Simulation summary

Task: estimate the r²SCAN result for Fe3IrN [Pm-3m] (remark: doubtful; without LO-TO splitting).
Answer: ω_max(Γ) 688 cm⁻¹

Task: estimate the r²SCAN result for orthorhombic Si13C [Imm2, No. 44] (under 15 GPa pressure).
Answer: atomic volume 16 Å3/atom

Task: estimate the MACE-MPA-0 (machine-learned potential) result for Ni3AgCu2Sb2 [R3m].
Answer: elastic stiffness c11 169.6 GPa, elastic stiffness c12 102.5 GPa, elastic stiffness c13 81.43 GPa, elastic stiffness c33 119.4 GPa and elastic stiffness c44 1.00 GPa

Task: estimate the HSE06 result for ZnGa2SeTe3 [P1] (P1 order with 42% unlike pairs).
Answer: calculated energy gap 1.7 eV

Q: What does CHGNet 0.3.0 (machine-learned potential) give for cubic Ge2MnReO6 [Fm-3m, No. 225] (remark: without LO-TO splitting)?
A: The ω_max(Γ) is 862 cm⁻¹.

Task: estimate the HSE12 result for cubic LiNbIrAl [F-43m, No. 216].
Answer: calculated energy gap 0.9 eV

In the lab, BaSn (Cmcm) shows a volume of 38.53 Å³/atom (diffraction).
Q: What does PET-OMat-S (machine-learned potential) give for rhombohedral BaSn [R-3m, No. 166]?
A: The atomic volume is 42 Å3/atom.

Q: What does LDA give for orthorhombic Sn3ZnO4 [Amm2, No. 38]?
A: The atomic volume is 17 Å3/atom.